Calculated properties

At the r2SCAN level, Fe3Ge in Pm-3n shows a site moments (Fe) of 2.77 μB and a site moments (Ge) of -0.09 μB. In the lab, Fe3Ge (Pm-3m) shows an ordered moment of 2.2 μB (for Fe, by magnetisation measurements).
According to r2SCAN, BaN2F in Pmmn has a site moments (N) of 0.15 μB.
According to r2SCAN, FeMo5V6 in Immm has a site moments (Fe) of 2.17 μB.
At the r2SCAN level, W2Ni3Si in P63/mmc shows a site moments (W) of 0.12 μB and a site moments (Ni) of 0.46 μB.
At the r2SCAN+rVV10 level, Cs3PaSe3 in C2/m shows a site moments (Pa) of 0.55 μB.
According to r2SCAN, Pu2InF8 in Cm has a site moments (Pu) of 4.02 μB.
According to r2SCAN, IrNi3V in Cm has a site moments (V) of -0.09 μB and a site moments (Ir) of 0.23 μB.
At the r2SCAN+U level, UMgKCl6 in P-31c shows a site moments (U) of 2.72 μB.
At the r2SCAN level, NiPt6Cu in C2/m shows a site moments (Ni) of 1.04 μB.
According to r2SCAN, AlMnCa2Se5 in Cmc2_1 has a site moments (Mn) of 4.01 μB.
According to r2SCAN, Zn4Ru in I4/m has a site moments (Ru) of 0.16 μB.
At the r2SCAN+U+rVV10 level, KMgVBr6 in C2/c shows a site moments (V) of 1.85 μB.